Crystal, Symmetry, Case, Method, Remark, Result, experiment
K₃Bi₃TeS₂Se₃, Cm, -, LMBJ, -, conduction-band effective mass 0.29 mₑ, -
orthorhombic NiSi, Pnma, uniaxial strain ε = +2% along [100], GFN1-xTB (tight binding), doubtful: it relaxed to a cell whose proportions differ from the given one's by over 8%, mean atomic volume 14.0 Å3/atom, unstrained NiSi (Pnma): volume = 12.09 Å³/atom (diffraction)
K₂Ag₂TiS₄, C222, -, PBEsol, -, mean atomic volume 24.2 Å3/atom, -
InZrCu₄, F4̄3m, -, SCAN, -, theoretical VBM–CBM gap 0.00 eV, -